First-principles data

Task: estimate the r²SCAN result for NaNbO$_{4}$H$_{2}$ [Pc, #7].
Answer: volume 10.3 Å³ per atom

Task: estimate the r2SCAN+rVV10 result for NiBaP [P6$_{3}$/mmc, #194].
Answer: volume 21.7 Å³ per atom

Q: What does r²SCAN give for zinc tetracyanonickelate(II) [Cccm, #66]?
A: The volume is 17.4 Å³ per atom.

Q: What does r²SCAN give for OsRu$_{2}$YB$_{2}$ [Cmmm, #65]?
A: The volume is 13.2 Å³ per atom.

Q: What does r2SCAN+rVV10 give for BaH(BH4) [F-43m]?
A: The volume is 11.6 Å³ per atom.

Task: estimate the LDA result for CaGe$_{3}$ [Cmcm, #63].
Answer: volume 20.5 Å³ per atom

Q: What does r²SCAN give for CrAl$_{2}$O$_{6}$ [R3m, #160]?
A: The volume is 11.5 Å³ per atom.

Task: estimate the PBEsol result for tin ditelluride [P-3m1, #164].
Answer: volume 30.1 Å³ per atom

Q: What does r²SCAN give for MgCs$_{3}$Br$_{5}$ [I4/mcm, #140]?
A: The volume is 40.4 Å³ per atom.

Task: estimate the rev-vdW-DF2 result for TlOH·H$_{2}$O [Pc, #7].
Answer: volume 11.8 Å³ per atom

Q: What does rev-vdW-DF2 give for SnICl [P2$_{1}$/c, #14]?
A: The volume is 31.8 Å³ per atom.

Task: estimate the r²SCAN result for Al$_{3}$ScC$_{3}$ [R3m, #160].
Answer: volume 11.6 Å³ per atom
When Al3ScC3 (P63/mmc) is measured, the volume is 11.68 Å³/atom (diffraction).